{"compound": "tetragonal YTaO4", "space_group": "P-4m2, #115", "method": "GW (G0W0@PBEsol)", "calculated band gap [eV]": 3.87, "observed": "YTaO4 (phase not stated): optical gap 5.1 eV (absorbance spectrum)"}
{"compound": "CuGaSn2O6", "space_group": "R3", "method": "SevenNet-0 (machine-learned potential)", "shear modulus (Hill average) [GPa]": 48.88, "Young's modulus (Hill average) [GPa]": 131.7, "elastic constant C11 [GPa]": 262.6, "elastic constant C12 [GPa]": 141.2, "elastic constant C13 [GPa]": 89.33, "elastic constant C33 [GPa]": 173.3}
{"compound": "monoclinic ordered Zr0.5Ti0.5SnSe4", "space_group": "P2/m, #10", "method": "GGA-PBE", "density of states within about 0.4 eV of the Fermi level [states/eV per atom]": 0.308}
{"compound": "rhombohedral Mn2PBr", "space_group": "R-3m, #166", "method": "GGA-PBEsol", "largest spin moment on one atom [μB]": 3.632}
{"compound": "monoclinic CuCrP2O7", "space_group": "C2, #5", "method": "PBE+U", "net moment [μB per atom]": 0.27}
{"compound": "rhombohedral ordered Al1.5Ga0.5O3", "space_group": "R3, #146", "system": "under 8 GPa pressure", "method": "LDA", "volume [Å³ per atom]": 8.5}
{"compound": "rhombohedral ordered Mg0.625Zn0.375Se", "space_group": "R3m, #160", "method": "HSE06", "calculated band gap [eV]": 1.09}
{"compound": "Sr2HfZrO6", "space_group": "P4/mmm", "system": "at 5 GPa", "method": "WC", "remark": "doubtful", "hole mass (harmonic mean over directions) [m_e]": 1.189}
{"compound": "tetragonal Al3SbAs2", "space_group": "I-4m2, #119", "method": "PBE+D3(BJ)", "transverse speed of sound in a polycrystal [km/s]": 3.012, "elastic Debye temperature [K]": 342.3}
{"compound": "cubic Cs2PtH6", "space_group": "Fm-3m, #225", "method": "RPBE", "calculated band gap [eV]": 4.05}
{"compound": "chalcopyrite MgSiAs2", "method": "r2SCAN+D3(BJ)", "calculated band gap [eV]": 1.48, "observed": "optical gap 1.83 eV (at an unstated temperature)"}
{"compound": "orthorhombic HfPbSi2O8", "space_group": "Pmmm, #47", "method": "SevenNet-l3i5 (machine-learned potential)", "remark": "without LO-TO splitting", "top optical phonon [cm⁻¹]": 855}